First-principles data

Within GW (G₀W₀@r²SCAN), orthorhombic HfSi₃C₄ (Amm2, no. 38) (ordered, space group Imm2, 42% unlike pairs) is found to have an energy at which optical absorption first reaches 10 per micrometre of 3.322 eV, an optical reflectivity at a wavelength of 589 nm of 26.44 %, an optical constant n at 589 nm of 3.117, an extinction coefficient κ (λ = 589 nm) of 0.000, an optical constant n at 193 nm of 2.800 and an extinction coefficient κ (λ = 193 nm) of 1.945.
Within TASK, orthorhombic In₅GaP₃Sb₃ (Pmm2, no. 25) is found to have an energy at which optical absorption first reaches 10 per micrometre of 2.105 eV, an optical reflectivity at a wavelength of 589 nm of 31.90 %, an optical constant n at 589 nm of 3.529, an optical constant n at 193 nm of 1.316 and an extinction coefficient κ (λ = 193 nm) of 2.408.
trigonal BaZn₂As₂ (P-3m1, no. 164) (biaxially strained by +2% in the (0001) plane) was studied in revTPSS, where its energy at which optical absorption first reaches 10 per micrometre equals 1.450 eV, its optical reflectivity at a wavelength of 589 nm equals 41.35 %, its optical constant n at 589 nm equals 3.859, its extinction coefficient κ (λ = 589 nm) equals 1.646, its optical constant n at 193 nm equals 1.010 and its extinction coefficient κ (λ = 193 nm) equals 2.251.
Within DFT-PBEsol, Ca2AgCuS2F2 (P-4m2) (on the lattice of Sr2AgCuS2F2) is found to have an energy at which optical absorption first reaches 10 per micrometre of 2.983 eV, an optical reflectivity at a wavelength of 589 nm of 21.06 %, an optical constant n at 589 nm of 2.667, an extinction coefficient κ (λ = 589 nm) of 0.261, an optical constant n at 193 nm of 2.031 and an extinction coefficient κ (λ = 193 nm) of 1.502.
Within GW (G₀W₀@r²SCAN), orthorhombic TlTaF₈ (Amm2, no. 38) is found to have an energy at which optical absorption first reaches 10 per micrometre of 6.296 eV, an optical reflectivity at a wavelength of 589 nm of 5.360 %, an optical constant n at 589 nm of 1.603, an extinction coefficient κ (λ = 589 nm) of 0.000, an optical constant n at 193 nm of 1.847 and an extinction coefficient κ (λ = 193 nm) of 0.165.
PbFCl-type bismuth(III) oxybromide (biaxially strained by -1.5% in the (001) plane) was studied in HSE06+D3, where its energy at which optical absorption first reaches 10 per micrometre equals 4.559 eV, its optical reflectivity at a wavelength of 589 nm equals 16.93 %, its optical constant n at 589 nm equals 2.398, its extinction coefficient κ (λ = 589 nm) equals 0.000, its optical constant n at 193 nm equals 2.727 and its extinction coefficient κ (λ = 193 nm) equals 2.118. In experiments on BiOBr (layered BiOBr, P4/nmm), the refractive index is 2.2 (nanostructure, at 1550 nm, in the basal plane, spectral ellipsometry).
Within r²SCANh, Na2HgSiSSe3 (Cm) is found to have an energy at which optical absorption first reaches 10 per micrometre of 3.010 eV, an optical reflectivity at a wavelength of 589 nm of 19.51 %, an optical constant n at 589 nm of 2.582, an extinction coefficient κ (λ = 589 nm) of 0.000, an optical constant n at 193 nm of 2.229 and an extinction coefficient κ (λ = 193 nm) of 1.174.
monoclinic ordered SnPtS₁.₅Se₂.₅ (Pm, no. 6) (at the lattice parameters of Ti₂Pt₂S₃Se₅) was studied in r²SCAN+rVV10, where its energy at which optical absorption first reaches 10 per micrometre equals 1.704 eV, its optical reflectivity at a wavelength of 589 nm equals 48.31 %, its optical constant n at 589 nm equals 4.705, its extinction coefficient κ (λ = 589 nm) equals 1.966, its optical constant n at 193 nm equals 2.358 and its extinction coefficient κ (λ = 193 nm) equals 2.124.
Within HSE06+D3(BJ), CN2OSe2 (P212121) is found to have an energy at which optical absorption first reaches 10 per micrometre of 2.478 eV, an optical reflectivity at a wavelength of 589 nm of 19.07 %, an optical constant n at 589 nm of 2.551, an extinction coefficient κ (λ = 589 nm) of 0.003, an optical constant n at 193 nm of 2.212 and an extinction coefficient κ (λ = 193 nm) of 1.095.
Within DFT-PBEsol, orthorhombic K₂Au₂HfTe₄ (C222, no. 21) is found to have an energy at which optical absorption first reaches 10 per micrometre of 1.516 eV, an optical reflectivity at a wavelength of 589 nm of 38.24 %, an optical constant n at 589 nm of 3.501, an extinction coefficient κ (λ = 589 nm) of 1.554, an optical constant n at 193 nm of 1.705 and an extinction coefficient κ (λ = 193 nm) of 1.920.
cubic Mg₆TiO₈ (Fm-3m, no. 225) was studied in DFT-r2SCAN, where its energy at which optical absorption first reaches 10 per micrometre equals 4.246 eV, its optical reflectivity at a wavelength of 589 nm equals 9.495 %, its optical constant n at 589 nm equals 1.891, its extinction coefficient κ (λ = 589 nm) equals 0.000, its optical constant n at 193 nm equals 1.869 and its extinction coefficient κ (λ = 193 nm) equals 0.401.
Within DFT-HSE06, tetragonal ThCuNO (P4/nmm, no. 129) is found to have an energy at which optical absorption first reaches 10 per micrometre of 3.297 eV, an optical reflectivity at a wavelength of 589 nm of 25.80 %, an optical constant n at 589 nm of 3.041, an extinction coefficient κ (λ = 589 nm) of 0.252, an optical constant n at 193 nm of 3.037 and an extinction coefficient κ (λ = 193 nm) of 1.663.
Within DFT-r2SCAN, In3Ga4AlAs8 (Pm) is found to have an energy at which optical absorption first reaches 10 per micrometre of 2.229 eV, an optical reflectivity at a wavelength of 589 nm of 34.46 %, an optical constant n at 589 nm of 3.801, an optical constant n at 193 nm of 1.248 and an extinction coefficient κ (λ = 193 nm) of 2.590.
Within DFT-r2SCAN, monoclinic ordered AgCNTe₀.₇₅S₀.₂₅ (Pm, no. 6) (biaxially strained by +3% in the (001) plane) is found to have an energy at which optical absorption first reaches 10 per micrometre of 3.009 eV, an optical reflectivity at a wavelength of 589 nm of 16.14 %, an optical constant n at 589 nm of 2.343, an optical constant n at 193 nm of 1.722 and an extinction coefficient κ (λ = 193 nm) of 0.961.
CuGa4AlTe8 (P-42m) (+3% uniaxial strain along [001]) was studied in DFT-r2SCAN, where its energy at which optical absorption first reaches 10 per micrometre equals 1.899 eV, its optical reflectivity at a wavelength of 589 nm equals 33.36 %, its optical constant n at 589 nm equals 3.582, its extinction coefficient κ (λ = 589 nm) equals 0.710, its optical constant n at 193 nm equals 1.519 and its extinction coefficient κ (λ = 193 nm) equals 2.231.
GaNbF8 (Amm2) (on the lattice of InNbF8) was studied in evGW0@r²SCAN, where its energy at which optical absorption first reaches 10 per micrometre equals 9.377 eV, its optical reflectivity at a wavelength of 589 nm equals 3.816 %, its optical constant n at 589 nm equals 1.486, its extinction coefficient κ (λ = 589 nm) equals 0.000, its optical constant n at 193 nm equals 1.568 and its extinction coefficient κ (λ = 193 nm) equals 0.000.
Within DFT-r2SCAN, monoclinic Ag₂HgSnS₂Se₂ (Cm, no. 8) is found to have an energy at which optical absorption first reaches 10 per micrometre of 1.580 eV, an optical reflectivity at a wavelength of 589 nm of 26.11 %, an optical constant n at 589 nm of 2.820, an optical constant n at 193 nm of 2.115 and an extinction coefficient κ (λ = 193 nm) of 1.612.
monoclinic lead diphosphate (Pb₂P₂O₇) (C2/m, no. 12) was studied in mTASK, where its energy at which optical absorption first reaches 10 per micrometre equals 6.207 eV, its optical reflectivity at a wavelength of 589 nm equals 7.017 %, its optical constant n at 589 nm equals 1.721, its extinction coefficient κ (λ = 589 nm) equals 0.000, its optical constant n at 193 nm equals 2.239 and its extinction coefficient κ (λ = 193 nm) equals 0.292.
Within DFT-HSE06, CsRbK2Sr4Bi4 (I4mm) is found to have an energy at which optical absorption first reaches 10 per micrometre of 2.115 eV, an optical reflectivity at a wavelength of 589 nm of 28.72 %, an optical constant n at 589 nm of 3.238, an extinction coefficient κ (λ = 589 nm) of 0.458, an optical constant n at 193 nm of 1.072 and an extinction coefficient κ (λ = 193 nm) of 1.129.
Within HSEsol, orthorhombic InGa₄AlAs₆ (Pmm2, no. 25) (at the lattice parameters of InGa₄AlP₆) is found to have an energy at which optical absorption first reaches 10 per micrometre of 2.885 eV, an optical reflectivity at a wavelength of 589 nm of 30.53 %, an optical constant n at 589 nm of 3.469, an extinction coefficient κ (λ = 589 nm) of 0.026, an optical constant n at 193 nm of 1.809 and an extinction coefficient κ (λ = 193 nm) of 2.766.
Within RS-DDH, M'-lutetium orthotantalate (remark: doubtful: the result may have an error that comes from the set-up or the analysis) is found to have an energy at which optical absorption first reaches 10 per micrometre of 6.604 eV, an optical reflectivity at a wavelength of 589 nm of 11.88 %, an optical constant n at 589 nm of 2.052, an optical constant n at 193 nm of 2.734 and an extinction coefficient κ (λ = 193 nm) of 0.020.
orthorhombic Pb₃SnSe₃Te (Amm2, no. 38) was studied in DFT-HSE06, where its energy at which optical absorption first reaches 10 per micrometre equals 1.425 eV, its optical reflectivity at a wavelength of 589 nm equals 55.00 %, its optical constant n at 589 nm equals 5.881, its extinction coefficient κ (λ = 589 nm) equals 2.220, its optical constant n at 193 nm equals 0.852 and its extinction coefficient κ (λ = 193 nm) equals 1.421.
Within HSEsol, Rb2Ag2ZrSe4 (C222) (at 1 GPa) is found to have an energy at which optical absorption first reaches 10 per micrometre of 3.364 eV, an optical reflectivity at a wavelength of 589 nm of 17.72 %, an optical constant n at 589 nm of 2.454, an extinction coefficient κ (λ = 589 nm) of 0.000, an optical constant n at 193 nm of 1.927 and an extinction coefficient κ (λ = 193 nm) of 1.172.
double perovskite Ba2NiMoO6 (Fm-3m) was studied in sX-LDA, where its energy at which optical absorption first reaches 10 per micrometre equals 3.965 eV, its optical reflectivity at a wavelength of 589 nm equals 16.99 %, its optical constant n at 589 nm equals 2.402, its extinction coefficient κ (λ = 589 nm) equals 0.000, its optical constant n at 193 nm equals 1.488 and its extinction coefficient κ (λ = 193 nm) equals 0.804.
β-dizinc pyrophosphate (C2/m, no. 12) was studied in DFT-r2SCAN, where its energy at which optical absorption first reaches 10 per micrometre equals 6.845 eV, its optical reflectivity at a wavelength of 589 nm equals 7.175 %, its optical constant n at 589 nm equals 1.732, its extinction coefficient κ (λ = 589 nm) equals 0.000, its optical constant n at 193 nm equals 2.035 and its extinction coefficient κ (λ = 193 nm) equals 0.092.
tetragonal AgCuBi₂O₂S₂ (P-4m2, no. 115) was studied in HSE06+D3(BJ), where its energy at which optical absorption first reaches 10 per micrometre equals 2.660 eV, its optical reflectivity at a wavelength of 589 nm equals 28.95 %, its optical constant n at 589 nm equals 3.325, its extinction coefficient κ (λ = 589 nm) equals 0.122, its optical constant n at 193 nm equals 2.496 and its extinction coefficient κ (λ = 193 nm) equals 1.952.
orthorhombic ordered In₀.₂₅Ga₀.₇₅P₀.₂₅Sb₀.₇₅ (Amm2, no. 38) was studied in DFT-HSE06, where its energy at which optical absorption first reaches 10 per micrometre equals 1.915 eV, its optical reflectivity at a wavelength of 589 nm equals 39.51 %, its optical constant n at 589 nm equals 4.226, its optical constant n at 193 nm equals 1.127 and its extinction coefficient κ (λ = 193 nm) equals 2.621.
monoclinic ordered In₀.₅Al₀.₅Cl₃ (C2, no. 5) (under uniaxial strain of +1.5% in the [100] direction) was studied in rev-vdW-DF2, where its energy at which optical absorption first reaches 10 per micrometre equals 3.904 eV, its optical reflectivity at a wavelength of 589 nm equals 11.31 %, its optical constant n at 589 nm equals 2.014, its extinction coefficient κ (λ = 589 nm) equals 0.000, its optical constant n at 193 nm equals 2.239 and its extinction coefficient κ (λ = 193 nm) equals 0.404.
Within rev-vdW-DF2, CsAgCdTe2 (I-4m2) is found to have an energy at which optical absorption first reaches 10 per micrometre of 2.288 eV, an optical reflectivity at a wavelength of 589 nm of 29.43 %, an optical constant n at 589 nm of 3.335, an extinction coefficient κ (λ = 589 nm) of 0.337, an optical constant n at 193 nm of 1.069 and an extinction coefficient κ (λ = 193 nm) of 1.810.
monoclinic Bi₃SbSe₂Te₄ (Pm, no. 6) was studied in DFT (LDA), where its energy at which optical absorption first reaches 10 per micrometre equals 1.107 eV, its optical reflectivity at a wavelength of 589 nm equals 67.18 %, its optical constant n at 589 nm equals 5.672, its optical constant n at 193 nm equals 1.424 and its extinction coefficient κ (λ = 193 nm) equals 1.056.
monoclinic InScGe₂O₇ (C2/m, no. 12) was studied in BEEF-vdW, where its energy at which optical absorption first reaches 10 per micrometre equals 4.048 eV, its optical reflectivity at a wavelength of 589 nm equals 11.68 %, its optical constant n at 589 nm equals 2.038, its extinction coefficient κ (λ = 589 nm) equals 0.000, its optical constant n at 193 nm equals 2.038 and its extinction coefficient κ (λ = 193 nm) equals 0.847.
Within HLE16, monoclinic CdZnSnO₄ (P2/m, no. 10) is found to have an energy at which optical absorption first reaches 10 per micrometre of 3.467 eV, an optical reflectivity at a wavelength of 589 nm of 11.77 %, an optical constant n at 589 nm of 2.045, an extinction coefficient κ (λ = 589 nm) of 0.002, an optical constant n at 193 nm of 2.009 and an extinction coefficient κ (λ = 193 nm) of 0.552.